compound; symmetry; case; theory; volume [Å3/atom]; observed
Cd4BeSSe4; Imm2, #44; -; r²SCAN; 25.5; -
wurtzite cadmium telluride; P63mc, #186; -; PET-OMat-S (machine-learned potential); 36.4; CdTe (F-43m): volume 34.01 Å³/atom (diffraction)
Ag4Au4Ca2SrBa; C2/m, #12; -; r²SCAN; 25.0; -
NbTaSrCa3O9; P3m1, #156; -; r2SCAN+D3(BJ); 14.9; -
Sc2LaBaO6; Fm-3m, #225; -; LDA; 13.2; -
AlBNP; Pmm2, #25; (010) plane strained biaxially by -1%; LDA; 10.8; -
NbHf3CN3; Pmmm, #47; -; r²SCAN; 11.6; -
In4AsSb3; Pmm2, #25; (001) plane strained biaxially by +2%; vdW-DF2; 38.8; -
SrCd3In6O12Te; R3m; -; r²SCAN; 20.8; -
GeSi7; R3, #146; -; r²SCAN; 18.6; -
niobium indium carbide; R-3m, #166; -; GGA-PBEsol; 15.6; -
TaBa2O4; I4/mmm, #139; -; SevenNet-0 (machine-learned potential); 16.7; -